| formula | space group | system | functional | remark | volume per atom [Å³ per atom] | experiment |
|---|---|---|---|---|---|---|
| t-Se | - | - | optB88-vdW | doubtful: it relaxed to a cell whose proportions differ from the given one's by over 8% | 26.9 | volume = 27.26 Å³/atom (diffraction) |
| 1T-VSe2 | - | -1% uniaxial strain along [0001] | rVV10 | - | 20.7 | - |
| rhombohedral ordered Mg0.8Zn0.2Se | R3m, #160 | - | HSE06 | - | 25.7 | - |
| tetragonal Cu2HgSiS4 | I-42m, #121 | - | PET-MAD-S 1.6 (machine-learned potential) | - | 19.2 | - |
| monoclinic Al4N3P | Pm, #6 | +3% biaxial strain in the (001) plane | LDA | - | 12.7 | - |
| Sn3Si2 | Imm2 | +1% uniaxial strain along [010] | SevenNet-l3i5 (machine-learned potential) | - | 29.2 | - |
| Zn2As | P4/nmm | - | r2SCAN+rVV10 | - | 17.0 | - |
| In4P3Sb | Amm2 | - | PET-OMat-S+D3(BJ) (machine-learned potential) | - | 27.8 | - |
| tetragonal K2TlInCl8 | I-4, #82 | at 1 GPa | LDA | - | 26.1 | - |
| cubic KRbNaInF6 | F-43m, #216 | - | r²SCAN | - | 15.9 | - |
| In4S4TeSe | Imm2 | - | PBEsol | - | 30.8 | - |
| SrPb2Bi | P4/mmm | - | PET-OMat-S (machine-learned potential) | - | 32.7 | - |
| tetragonal La3Zn2Ga | P4/mmm, #123 | -1.5% biaxial strain in the (100) plane | r²SCAN | - | 26.3 | - |
| Pd2NiIn4 | R-3m | - | HSE12s+SOC | - | 20.2 | - |
| monoclinic VP2 | C2/m, #12 | - | r²SCAN | - | 13.6 | - |
| tetragonal Pt3ZnGa2 | P4/mmm, #123 | - | HSE12s | - | 14.6 | - |
| trigonal RbHgInF6 | P312, #149 | - | N12 | - | 19.8 | - |
| monoclinic ZrWTiN2 | Cc, #9 | - | r²SCAN | - | 12.2 | - |
| Au | - | - | SCAN+rVV10 | - | 17.0 | volume = 16.96 Å³/atom (diffraction) |
| trigonal GaAl3AsSb3 | P3m1, #156 | - | SCAN+rVV10 | - | 27.6 | - |
| orthorhombic LaSbS2F2 | Pmn21, #31 | - | r2SCAN+D3(BJ) | - | 19.1 | - |
| monoclinic ordered GaTe0.5S0.5 | C2/m, #12 | - | SCAN+rVV10 | - | 26.8 | - |
| monoclinic ordered Si0.5Ge0.5O2 | Cm, #8 | - | MACE-MPA-0+D3(BJ) (machine-learned potential) | - | 16.4 | - |
| hexagonal Ti3AuN | P63/mmc, #194 | - | MS2 | - | 13.9 | - |